DFT results

1. monoclinic MgZn3Sn2O8 in Pm: DFT (PBE) density ρ 5.793 g/cm^3, mean nearest-neighbour (NN) spacing 1.978 angstrom, length of lattice vector a 5.264 angstrom, unit-cell parameter b 3.276 angstrom, c-axis lattice parameter 9.738 angstrom, conventional-cell β 90.91 °
2. monoclinic Hf2ZrSTe5 in Cm: optB88-vdW (remark: doubtful: it includes the strain energy of another functional's geometry) ΔEf -1.1 eV atom⁻¹
3. Sn, (001) film, about 9 Å thick: DFT (PBEsol) electron work function 4.0 eV
4. InGaO3 in R-3, (0001) surface, 9.5 Å film: DFT (PBEsol) (remark: doubtful: it includes the strain energy of another functional's geometry) γ_surf 1.2 J/m2
5. PtTe in R-3m, (11-20) surface, 5.9 Å film: PET-MAD-S 1.6 (machine-learned potential) γ_surf 1.0 J/m2
6. monoclinic Ta2WMoP4 in Cm, neutral V(P) defect (next to 1 Mo, 2 Ta and 3 W), 24-atom supercell, elemental reference states: r2SCAN meta-GGA formation energy E_f 3.7 eV
7. (100) orthorhombic Pb2SSe surface in Pmn21, film thickness 4.3 Å: DFT-LDA theoretical Eg (direct) 1.677 eV; vs experiment: bulk PbS0.5Se0.5 (alloy, Fm-3m): band gap 0.33 eV (300 K)
8. Sn3GeN2Br2, 2D form: HSEsol (remark: doubtful) IP 5.8 eV